DFT results

With DFT (PBE), we obtain for a (001) film of Sr2FeO4 (about 12 Å thick (on the ordered crystal's own axes)) a calculated VBM–CBM gap of 0.0 eV.
Experiment gives bulk CuBiSCl2 (Cmcm) a band gap of 1.44 eV (polycrystal, optical transmission). Calculations on CuBiSCl2(100) [Cmcm, No. 63] (t_film = 6.0 Å) with PBEsol+D3 yield a calculated VBM–CBM gap of 1.3 eV.